Calculations on L10-ordered PtFe (+1.6% (001) biaxial strain, out-of-plane dimension fixed) with PBEsol (remark: not the ground state) yield a near-Fermi-level density of states (DOS, window half-width ≈ 0.4 eV) of 1.195 states/eV per atom, a largest local spin magnetic moment μ_spin of 2.983 μB, a strain energy of 8.820 meV atom⁻¹ and a mean biaxial stress (tension positive) of 7.362 GPa. Experimentally, PtFe (P4/mmm) has an ordered moment of 2.8 μB (for Fe, by neutron diffraction, on a bulk sample).

With PBEsol, we obtain for Ti2NbNi3Cu3Al3 (Imm2) (at 5 GPa) a near-Fermi-level density of states (DOS, window half-width ≈ 0.4 eV) of 0.374 states/eV per atom.

Calculations on Y₅Ti₃N₈ (R3̄m) with HSE03 yield a near-Fermi-level density of states (DOS, window half-width ≈ 0.4 eV) of 0.238 states/eV per atom.

Calculations on Y3NiLiCuAl3 (P-62c) (+0.8% biaxial strain in the (0001) plane) with PBEsol yield a near-Fermi-level density of states (DOS, window half-width ≈ 0.4 eV) of 0.804 states/eV per atom, a strain energy of 0.572 meV atom⁻¹ and a mean biaxial stress (tension positive) of 0.678 GPa.

Calculations on Mg₃TaO₄ (Cmmm) (same cell size and shape as Mg₃VO₄) with TASK yield a near-Fermi-level density of states (DOS, window half-width ≈ 0.4 eV) of 0.270 states/eV per atom.

With LDA, we obtain for Ta₁₂RhAuSb₂ (Pmm2) ((001) in-plane biaxial strain of +0.8%) a near-Fermi-level density of states (DOS, window half-width ≈ 0.4 eV) of 0.850 states/eV per atom.

With mBEEF, we obtain for TaCu₆Al₅ (Cmmm) ((001) in-plane biaxial strain of +0.8%) a near-Fermi-level density of states (DOS, window half-width ≈ 0.4 eV) of 0.387 states/eV per atom.

With r²SCAN, we obtain for TaNb₂Co₂Al₇ (Cm) (uniaxially strained by +0.75% along [010]) a near-Fermi-level density of states (DOS, window half-width ≈ 0.4 eV) of 0.612 states/eV per atom, a strain energy of 0.720 meV atom⁻¹ and a longitudinal stress in uniaxial tension (+) or compression (−) of 2.178 GPa.

With HSE06, we obtain for PuGa₃ (Pm3̄m) a near-Fermi-level density of states (DOS, window half-width ≈ 0.4 eV) of 0.582 states/eV per atom.

With WC, we obtain for BaZn₂ (C2/c) a near-Fermi-level density of states (DOS, window half-width ≈ 0.4 eV) of 0.675 states/eV per atom.

With r²SCAN, we obtain for Cr₂AuSe₄ (Fd3̄m) a near-Fermi-level density of states (DOS, window half-width ≈ 0.4 eV) of 0.338 states/eV per atom, a spin polarisation near the Fermi level of 36.90 %, a modulus of rigidity (Hill average) of 19.36 GPa, a Hill Young's modulus E_H of 53.74 GPa, an elastic tensor component C11 of 99.06 GPa and an elastic tensor component C12 of 70.55 GPa.

With r²SCAN, we obtain for Ag₈Bi₂Sb (C2/m) a near-Fermi-level density of states (DOS, window half-width ≈ 0.4 eV) of 0.274 states/eV per atom.

Calculations on NbFeIrNi (Pmmm) (parallel spins) with LDA yield a near-Fermi-level density of states (DOS, window half-width ≈ 0.4 eV) of 0.711 states/eV per atom, a spin polarisation near the Fermi level of -33.10 % and a largest local spin magnetic moment μ_spin of 1.630 μB.

With PBEsol+D3, we obtain for Ag4Ba2SrCaBi4 (C2/m) a near-Fermi-level density of states (DOS, window half-width ≈ 0.4 eV) of 0.104 states/eV per atom.

With MN12-L, we obtain for MoNi9As2 (P4/mmm) (+3.6% biaxial strain in the (110) plane) a near-Fermi-level density of states (DOS, window half-width ≈ 0.4 eV) of 0.983 states/eV per atom.

With vdW-DF, we obtain for CoNi₃Si₈ (Cmmm) a near-Fermi-level density of states (DOS, window half-width ≈ 0.4 eV) of 0.252 states/eV per atom.